DFT results

crystal & symmetry & case & experiment & functional & result \\
\hline
Li2MgZnN2 & R3m & - & - & r2SCAN & lattice parameter a 3.476 Å; unit-cell edge length c 16.98 Å; ρ$_{calc}$ 3.689 g/cm³; average distance from each atom to its closest neighbor 2.090 Å; shortest center-to-vertex distance in the Zn coordination polyhedron 2.097 Å; maximum first-shell Zn–neighbour separation r$_{max}$ 2.423 Å \\
Sc$_5$Nb$_2$O$_{12}$ & #12 & (100) biaxial strain, ε = -1.5% & - & r2SCAN & lattice parameter a 11.78 Å; b 5.536 Å; unit-cell edge length c 6.932 Å; ρ$_{calc}$ 4.628 g/cm³; average distance from each atom to its closest neighbor 2.038 Å; shortest center-to-vertex distance in the Sc coordination polyhedron 2.027 Å \\
Cd$_2$Ge$_2$AsP$_3$ & #5 & - & - & HSE06 & lattice parameter a 12.37 Å; b 5.797 Å; unit-cell edge length c 5.837 Å; ρ$_{calc}$ 4.821 g/cm³; average distance from each atom to its closest neighbor 2.406 Å; interaxial angle β in the conventional cell 117.7 degrees \\
SnGeSeTe & #11 & uniaxially strained by -1% along [010] & - & r2SCAN+rVV10 & lattice parameter a 4.865 Å; b 4.054 Å; unit-cell edge length c 11.40 Å; ρ$_{calc}$ 5.875 g/cm³; average distance from each atom to its closest neighbor 2.690 Å; shortest center-to-vertex distance in the Te coordination polyhedron 2.788 Å \\
IrSnTe$_4$ & #12 & - & - & r2SCAN & lattice parameter a 13.38 Å; b 4.096 Å; unit-cell edge length c 7.235 Å; ρ$_{calc}$ 7.948 g/cm³; average distance from each atom to its closest neighbor 2.721 Å; interaxial angle β in the conventional cell 120.1 degrees \\
ZrAu2Al & P63/mmc & - & - & r2SCAN & lattice parameter a 4.424 Å; unit-cell edge length c 8.722 Å; ρ$_{calc}$ 11.51 g/cm³; average distance from each atom to its closest neighbor 2.731 Å \\
Y$_2$ZrScP$_2$ & #71 & (001) biaxial strain, ε = -1.6% & - & r2SCAN & lattice parameter a 3.955 Å; b 3.979 Å; unit-cell edge length c 15.55 Å; ρ$_{calc}$ 5.104 g/cm³; average distance from each atom to its closest neighbor 2.845 Å; shortest center-to-vertex distance in the Sc coordination polyhedron 2.805 Å \\
Li$_2$CdGeSe$_2$Te$_2$ & #42 & (010) biaxial strain, ε = +1% & - & HSE06 & lattice parameter a 8.482 Å; b 8.672 Å; unit-cell edge length c 12.22 Å; ρ$_{calc}$ 4.522 g/cm³; average distance from each atom to its closest neighbor 2.522 Å; shortest center-to-vertex distance in the Cd coordination polyhedron 2.750 Å \\
LN-type ZnSnO$_3$ & - & - & a = 5.262, c = 14.003 Å (powder) & r2SCAN & lattice parameter a 5.270 Å; unit-cell edge length c 14.02 Å; ρ$_{calc}$ 6.857 g/cm³; average distance from each atom to its closest neighbor 2.002 Å; mean interatomic distance between zinc and its 3 nearest neighbouring atoms 1.992 Å \\
Sc3Hf2AlRh6 & Immm & - & - & r2SCAN & lattice parameter a 4.546 Å; b 6.310 Å; unit-cell edge length c 13.61 Å; ρ$_{calc}$ 9.666 g/cm³; average distance from each atom to its closest neighbor 2.731 Å; shortest center-to-vertex distance in the Al coordination polyhedron 2.749 Å \\
RbCdIrBr$_4$Cl$_2$ & #5 & (100) biaxial strain, ε = +2.4% & - & r2SCAN & lattice parameter a 6.535 Å; b 12.14 Å; unit-cell edge length c 7.703 Å; ρ$_{calc}$ 4.269 g/cm³; average distance from each atom to its closest neighbor 2.560 Å; shortest center-to-vertex distance in the Rb coordination polyhedron 3.257 Å \\
In$_4$Al$_4$NAs$_7$ & #160 & under 2 GPa pressure & - & r2SCAN & lattice parameter a 4.034 Å; unit-cell edge length c 79.04 Å; ρ$_{calc}$ 4.945 g/cm³; average distance from each atom to its closest neighbor 2.389 Å; shortest center-to-vertex distance in the As coordination polyhedron 2.414 Å; maximum first-shell As–neighbour separation r$_{max}$ 2.622 Å \\